DFT results

[SCAN+rVV10] tetragonal intermetallic Hf2NbGa2 [P4/mbm] (remark: doubtful: it includes the strain energy of another functional's geometry): formation enthalpy = -0.52 eV/atom
[GGA-PBEsol] trigonal Nb4Ge2BC [P312]: average volume per atom = 14.3 A^3/atom
[r²SCAN] beta′-MoO3 [P21/c], at 3 GPa: cell length a = 7.275 Å, unit-cell edge length b = 7.287 Å, unit-cell parameter c = 10.24 Å, ρ = 4.809 g/cc, average nearest-neighbor distance = 1.756 Å, shortest center-to-vertex distance in the Mo coordination polyhedron = 1.736 Å; vs experiment: MoO3 (P21/c): a = 7.425 Å (neutron powder diffraction, on the paper's own axes); MoO3 (molybdite, orthorhombic, Pnma) at ambient pressure: density 4.692 g/cm³ (294 K)
[PET-MAD-S 1.6 (machine-learned potential)] In8Pb2AsP3 [Pm]: lowest zone-center optical phonon frequency (negative if imaginary) = 28.76 cm^-1
[HSE] GaAl4BP6 [P3m1], on the lattice of GaAl4BAs6: computed band-gap energy = 1.39 eV
[r²SCAN] monoclinic Zr2Hf2S7Se [Cm], under an applied pressure of 2 GPa: computed lowest direct bandgap = 0.597 eV
[DFT-LDA] tin zinc selenide (SnZnSe2), two-dimensional crystal, +1.2% equibiaxial in-plane strain (remark: doubtful): electron affinity (EA) = 4.57 eV
[HSE06+D3(BJ)] orthorhombic W3ZrS6Te2 [Imm2]: computed band-gap energy = 0.00 eV
[r²SCAN] tetragonal Sb2Te3 [I4_1md] (remark: doubtful: it relaxed to a cell whose proportions differ from the given one's by over 8%): formation enthalpy = 0.06 eV/atom; vs experiment: Sb2Te3 (rhombohedral, R-3m): formation enthalpy -56.5 kJ/mol (298 K)
[PET-OMat-S (machine-learned potential)] Ni3Co4Ga [P4/mmm]: formation enthalpy = -0.05 eV/atom
[r²SCAN] tetragonal intermetallic Ru2Al3 [I4/mmm], biaxial ε_∥ = -1.5%, (001) plane: lattice strain Δd/d_0 of the (001) planes = 1.237 %
[HSE06+D3] nitronium nitrate (N2O5) [P63/mmc], at 2 GPa: volume change = -7.509 %
[rMGGAC] trigonal Y2CN2O2 [P-3m1]: computed band-gap energy = 4.74 eV
[r2SCAN+rVV10] orthorhombic Pb3CdSSe3 [Imm2], +1% strain applied along the [100] axis: hole effective mass (harmonic mean over directions) = 0.239 m₀, energy relative to the unstrained structure = 0.535 meV/atom, uniaxial tensile stress (negative in compression) = 0.645 GPa
[GAM] orthorhombic intermetallic Co5Al7 [Amm2], sheared by +4.5% between the [100] and [010] axes: total magnetic moment per atom = 0.32 μB/atom
[PET-OMAD-S (machine-learned potential)] triclinic CsGeTaS5 [P-1], biaxial ε_∥ = +1.2%, (001) plane: average volume per atom = 26.4 A^3/atom